Calculated properties

ceria (CeO2) (Fm-3m), -2% biaxial strain in the (111) plane by PBEsol → static ε_r 26.4 [observed: unstrained CeO2 (Fm-3m): static permittivity = 26 (bulk)]
Al1 Ga1 In2 O6 (R3, No. 146), under biaxial strain of -3% in the (0001) plane, other dimensions fixed by PBE → static ε_r 12.7
wurtzite BN, [0001] axis strained uniaxially by -1% by PBEsol → static ε_r 6.8 [observed: unstrained BN (phase not stated): static permittivity = 4.2 (ceramic, 298 K)]
lonsdaleite Si, under biaxial strain of -0.75% in the (0001) plane by PBEsol (remark: doubtful) → static ε_r 13.4 [observed: unstrained Si (Fd-3m): static permittivity = 11.8 (DC)]
anatase-type ZrO2 (I4_1/amd, No. 141) by PBEsol → static ε_r 15.5 [observed: ZrO2 (phase not stated): static permittivity = 25 (gate dielectric)]
Ba1 Li2 S2 (P-3m1, No. 164) by PBEsol → static ε_r 10.5
ordered Al0.5In0.5N (Cm, No. 8), under biaxial strain of +1.5% in the (001) plane by PBEsol (remark: doubtful) → static ε_r 11.2
fluorite CdF2, fixed CaF2 cell by r²SCAN → static ε_r 8.8 [observed: unstrained CdF2 (Fm-3m): static permittivity = 8.33 (300 K, at 0.1-10 MHz)]
MgSc2GeO6 (P21/c) by r²SCAN → static ε_r 20.5
ordered Sc0.5Al0.5N (P3m1, No. 156), pressurized to 5 GPa by r²SCAN → static ε_r 10.8
InAlPAs (Pmm2), at 2 GPa by PBE (remark: doubtful) → static ε_r 12.9
Ca2 H1 N1 (P-3m1, No. 164) by PBEsol → static ε_r 17.2
Al1 B1 N2 (P3m1, No. 156), under biaxial strain of -2.4% in the (0001) plane by PBEsol → static ε_r 9.6
8H-ZnS, under biaxial strain of -1.5% in the (0001) plane by PBEsol → static ε_r 8.8 [observed: unstrained ZnS (zincblende, F-43m): static permittivity = 8.1]
C1 Li1 (Immm, No. 71), under biaxial strain of +3% in the (010) plane, other dimensions fixed by PBEsol → static ε_r 6.6
ordered ZnSe0.25Te0.75 (Pm, No. 6) by r²SCAN → static ε_r 10.1
Al5 Ga1 N6 (P31m, No. 157), under biaxial strain of +2% in the (11-20) plane, other dimensions fixed by PBE → static ε_r 9.5
Al3 Ga1 N2 P2 (Pm, No. 6) by PBE (remark: doubtful) → static ε_r 12.3
cubic Rb2Se, under biaxial strain of +2.4% in the (110) plane by PBE → static ε_r 6.8
ordered AlP0.75As0.25 (R3m, No. 160), strained +4.5% in shear between [1-100] and [0001] by PBE → static ε_r 10.7
Mg1 O4 Sn3 (Amm2, No. 38), under biaxial strain of +1.6% in the (001) plane, other dimensions fixed by PBE+D3(BJ) → static ε_r 15.9
B1 MgS by PBE → static ε_r 16.0 [observed: static permittivity = 11 (rock salt)]
Li1 P1 Zn1 (F-43m, No. 216) by PBEsol → static ε_r 15.0 [observed: static permittivity = 9.6 (zincblende)]
NaCl-type SrTe, under biaxial strain of -1.5% in the (001) plane by PBEsol → static ε_r 11.2
Al2 Ga1 In1 N4 (P-42m, No. 111), strained +2.25% in shear between [110] and [001] by PBEsol → static ε_r 10.1
rock-salt CsH (Fm-3m) by LDA → static ε_r 9.2
S1 Se2 Te1 Zn4 (Amm2, No. 38) by LDA (remark: doubtful) → static ε_r 10.7
scheelite-type LuVO4 by PBEsol → static ε_r 16.6
β-NaS, +1% [0001] uniaxial strain, lateral dimensions fixed by PBE (remark: doubtful) → static ε_r 8.3
tetragonal BiOBr (P4/nmm, No. 129) by PBE+D3(BJ) → static ε_r 40.1
F1 Li1, under biaxial strain of +0.5% in the (001) plane by RPBE+D3 → static ε_r 12.8 [observed: unstrained F1 Li1 (Fm-3m): static permittivity = 9.01 (tabulated)]
ordered Al0.5Ga0.5P (P3m1, No. 156) by PBEsol → static ε_r 11.6